DFT results

Formula & Space group & Case & Theory & Average volume per atom [Å3/atom] & measured \\
\hline
MgAg$_{2}$SnSSe$_{3}$ & Cm, No. 8 & - & DFT (PBEsol) & 25.8 & - \\
Ta$_{4}$WCr & P4/mmm, No. 123 & - & hybrid DFT (HSE06) & 16.6 & - \\
strontium gallium sulfide (SrGa$_{2}$S$_{4}$) & I422, No. 97 & - & DFT (r2SCAN) & 23.8 & - \\
HfAg & P4/nmm, No. 129 & - & PET-MAD-S 1.6 (machine-learned potential) & 19.3 & - \\
LiMgPdSn & F-43m, No. 216 & - & revTPSS & 16.6 & volume 16.54 Å³/atom (diffraction) \\
NbW$_{3}$ & Immm, No. 71 & - & SevenNet-0 (machine-learned potential) & 16.6 & - \\
Ca$_{2}$MgPd$_{2}$ & Immm, No. 71 & - & DFT (PBEsol) & 22.0 & - \\
Rb$_{2}$TiCl$_{2}$I$_{4}$ & C2/m, No. 12 & - & PET-OMat-S (machine-learned potential) & 39.4 & - \\
TiMo$_{3}$ & Fm-3m, No. 225 & - & DFT (r2SCAN) & 15.6 & - \\
W$_{2}$VMo & Fm-3m, No. 225 & - & TPSS & 15.2 & - \\
Rb$_{2}$HCl & P4/mmm, No. 123 & - & DFT (PBEsol) & 32.2 & - \\
ZrCuGa$_{2}$ & P4/nmm, No. 129 & - & DFT (PBEsol) & 16.2 & - \\
Fe$_{2}$Co & P-3m1, No. 164 & +3% biaxial strain in the (0001) plane & PET-OMat-S (machine-learned potential) & 12.0 & - \\
ordered MgSe$_{0.5}$Te$_{0.5}$ & P4/mmm, No. 123 & - & PET-MAD-S 1.6+D3(BJ) (machine-learned potential) & 23.0 & - \\
HgZn$_{3}$S$_{3}$Te & R3m, No. 160 & - & r2SCANh+SOC & 22.9 & - \\
MgBi$_{4}$O$_{8}$ & P-1, No. 2 & +1% biaxial strain in the (001) plane & DFT (PBEsol) & 15.3 & - \\
CaScZn$_{4}$ & Pmmm, No. 47 & -1% biaxial strain in the (001) plane & r2SCAN+D3(BJ) & 18.1 & - \\
LaZnAl$_{2}$Si & Fmm2, No. 42 & - & HISS & 19.3 & - \\
KNaLiSb & R3m & - & DFT (r2SCAN) & 33.0 & - \\
TiTaW$_{2}$ & F-43m, No. 216 & - & DFT (PBEsol) & 16.0 & - \\
FrRbAg$_{2}$Te$_{2}$ & P-3m1, No. 164 & - & hybrid DFT (HSE06) & 37.3 & - \\
Al$_{2}$Ga$_{3}$Sb$_{2}$As$_{3}$ & Cm, No. 8 & - & DFT (PBEsol) & 25.0 & - \\
Hf2SeS & Imma & - & rVV10 & 19.5 & - \\
Sc2Se3 & R-3c & - & DFT (r2SCAN) & 24.3 & - \\
GaAl$_{2}$InPAs$_{3}$ & Pm, No. 6 & - & hybrid DFT (HSE06) & 23.5 & - \\
zinc tin antimonide (ZnSnSb$_{2}$) & I-42d, No. 122 & +2.4% biaxial strain in the (001) plane & hybrid DFT (HSE06) & 32.4 & - \\
Li3YAs2 & P-3m1 & - & PET-MAD-S 1.6 (machine-learned potential) & 17.5 & - \\
PdPt$_{2}$TeS$_{4}$Se & P1, No. 1 & - & rVV10 & 20.5 & - \\
Sc$_{2}$GaN$_{3}$ & Immm, No. 71 & +2.4% biaxial strain in the (001) plane & DFT (PBEsol) & 11.0 & - \\
InGa$_{2}$AlSb$_{4}$ & I-4, No. 82 & +2% uniaxial strain along [110] & r2SCAN+SOC & 30.8 & - \\
Pt3TeSSe4 & P3m1 & -1% biaxial strain in the (0001) plane & r2SCAN+D3(BJ) & 21.2 & - \\
BAl4As4Sb & I-4m2 & - & DFT-LDA & 21.5 & - \\